Computed values

crystal & space group & case & functional & remark & result & measured \\
\hline
C9H5N & P-1 & - & DSH & doubtful: the k-mesh, or the interpolation on it, may be too coarse & calculated smallest direct gap 5.046 eV & - \\
CBrAs & R3m & -1.5% biaxial strain in the (0001) plane & r2SCAN+D3(BJ) & - & calculated smallest direct gap 3.151 eV & - \\
ScAl6GaN8 & P3m1 & - & r2SCAN meta-GGA & - & calculated smallest direct gap 3.420 eV & - \\
BaSi7P10 & P1 & -0.8% biaxial strain in the (001) plane & HSE06 hybrid DFT & - & calculated smallest direct gap 1.479 eV; energy relative to the unstrained cell 1.215 meV/atom; mean in-plane stress, positive in tension -1.187 GPa & - \\
In2Ga2AlSb5 & C2221 & +1% biaxial strain in the (001) plane & MGGAC & - & calculated smallest direct gap 1.315 eV & - \\
C7F5N & Pc & - & HSEsol & - & calculated smallest direct gap 4.870 eV & - \\
TiSn3S7Se & R3m & uniaxially strained by +2% along [0001] & MVS & - & calculated smallest direct gap 1.113 eV & - \\
BeHg4Se3S2 & Imm2 & at 4 GPa & HSE06 hybrid DFT & - & calculated smallest direct gap 0.433 eV & - \\
yttrium oxide bromide & P4/nmm & with the lattice vectors of SbOBr & r2SCAN+D3(BJ) & - & calculated smallest direct gap 5.026 eV & - \\
Zn2PN3 & Cmc21 & +1% biaxial strain in the (001) plane & TASK & - & calculated smallest direct gap 4.497 eV & - \\
Ga3Al2P2Sb3 & I-4m2 & [110], [001] shear strain component = +1.5% & HSE06 hybrid DFT & - & calculated smallest direct gap 0.950 eV; energy relative to the unstrained cell 0.888 meV/atom; shear stress 0.748 GPa & - \\
CsKCu2C4 & P4/mmm & - & r2SCAN meta-GGA & - & calculated smallest direct gap 1.939 eV & - \\
Pb2MgZn3S6 & Pm & - & HSE06 hybrid DFT & - & calculated smallest direct gap 2.466 eV & - \\
NaLaHf2O6 & R3 & - & DD-r2SCANH & - & calculated smallest direct gap 6.724 eV & - \\
carbon ditelluride & Pnma & - & r2SCAN+rVV10 & - & calculated smallest direct gap 1.065 eV & - \\
Sc6TeO12 & R-3 & at 4 GPa & PBE0 & - & calculated smallest direct gap 6.398 eV; median energy of the optical transitions 10.93 eV & - \\
TiPt2S6 & R-3 & - & TASK & - & calculated smallest direct gap 1.456 eV & - \\
CaAg2SnS4 & I222 & - & LAK & - & calculated smallest direct gap 1.903 eV & - \\
Y2CuAgSe4 & Pm & - & r2SCAN meta-GGA & - & calculated smallest direct gap 1.776 eV & - \\
InAlAs2 & P3m1 & - & HSE06 hybrid DFT & - & calculated smallest direct gap 1.374 eV; hole mass (harmonic mean over directions) 0.202 m_e & - \\
Sn4Hg2S3Te3 & Pm & at 1 GPa & HSE06 hybrid DFT & - & calculated smallest direct gap 1.065 eV & - \\
AlAu3O6 & C2/m & uniaxially strained by -1% along [010] & r2SCAN meta-GGA & - & calculated smallest direct gap 1.387 eV & - \\
Sn2Zn3Te2O3 & P1 & - & DD-r2SCANH & - & calculated smallest direct gap 1.549 eV & - \\
ZrTiS4 & P2/m & under biaxial strain of -1.5% in the (100) plane & HSE06+D3 & - & calculated smallest direct gap 1.076 eV; energy relative to the unstrained cell 5.892 meV/atom; mean in-plane stress, positive in tension -2.720 GPa & - \\
silver aluminum ditelluride & I-42d & - & LMBJ & - & calculated smallest direct gap 1.992 eV & band gap 2.35 eV \\
AlSBr & P2_1/m & with the lattice vectors of AlSCl & HSE06+D3(BJ) & - & calculated smallest direct gap 3.864 eV & - \\
Cd2BiSbO6 & R-3 & on the lattice of Zn2BiSbO6 & HSE06 hybrid DFT & - & calculated smallest direct gap 3.477 eV; median energy of the optical transitions 8.707 eV & - \\
Li2ZnSiS2Te2 & C2 & - & HSE06 hybrid DFT & - & calculated smallest direct gap 2.726 eV & - \\
K2TeBrCl5 & I4mm & uniaxially strained by -1.2% along [100] & evGW0@r2SCAN & - & calculated smallest direct gap 4.473 eV & - \\
AlAsSSe3 & P1 & uniaxial strain ∥ [010]: +1.6%, transverse dimensions constant & HISS & - & calculated smallest direct gap 2.638 eV; energy relative to the unstrained cell 0.728 meV/atom; uniaxial stress, positive in tension 0.533 GPa & - \\
SrMgSn2Se4 & Cmmm & under biaxial strain of +3% in the (100) plane & LAK & doubtful: the gap is so narrow that the bands may be crossed or inverted & calculated smallest direct gap 0.266 eV & - \\
Pb2OF2 & P42/nmc & on the lattice of Sn2OF2 & PBE0@PBE & - & calculated smallest direct gap 4.570 eV & - \\